DFT (r2SCAN) predicts that trigonal Mn3Pb3Se5Te (P3m1) has a maximum spin magnetic moment on a single atom of 4.494 μ_B. r2SCAN+rVV10 gives GeAs4S7 (P-3m1) a theoretical density of 4.102 g/cc, an average nearest-neighbour interatomic distance of 2.540 Å, an a of 3.634 Å, a c-axis length of 21.12 Å and an average of the 6 shortest interatomic distances from the As site of 2.591 Å. RS-DDH predicts that monoclinic C6H6INO (P2_1) (at a pressure of 1.5 GPa) (remark: doubtful: the cell may not be fully relaxed) has a theoretical band gap of 5.33 eV. vdW-DF2 predicts that Heusler FeCo2In (Fm-3m) (remark: doubtful: it includes the strain energy of another functional's geometry) has a ΔE_f of 0.27 eV per atom. Experiment gives C5H5Br2N (Pca21) at ambient pressure a volume of 13.59 Å³/atom (293 K, diffraction). PET-MAD-S 1.6+D3(BJ) (machine-learned potential) predicts that C5H5Br2N (Pca21) (at 1.5 GPa) has a mean atomic volume of 12.0 A^3/atom. hybrid DFT (HSE06) predicts that tetragonal KAu2P (I-42d) (remark: doubtful) has a theoretical E_g^dir of 1.469 eV and a hole effective mass m_h* harmonically averaged over directions of 0.349 m_0. hybrid DFT (HSE06) gives Zr4FeNiAs2 (Pm) a theoretical band gap of 0.00 eV. DFT (PBEsol) gives In4PAsSb2 (C2) a ΔE_f of -0.11 eV per atom. rev-vdW-DF2 gives Na2La2BiCl5 (I4/mmm) a mean atomic volume of 34.4 A^3/atom. Experimentally, unstrained Cu2ZnSiTe4 (stannite, I-42m) has a band gap of 1.47 eV (300 K, direct). GW (G0W0 from r2SCAN) predicts that stannite Cu2ZnSiTe4 (+3% (110) biaxial strain, out-of-plane dimension fixed) has a theoretical E_g^dir of 0.735 eV. hybrid DFT (HSE06) predicts that cubic ordered Zr0.75Ti0.25O2 (P-43m) has an a of 5.063 Å, a theoretical density of 5.751 g/cc and an average nearest-neighbour interatomic distance of 1.994 Å. In the lab, unstrained S (Fddd) shows a band gap of 2.6 eV (300 K). DD-RSH-CAM predicts that monoclinic sulfur (S) (C2/c) (strained +3% in shear between [010] and [001]) has a theoretical band gap of 3.37 eV.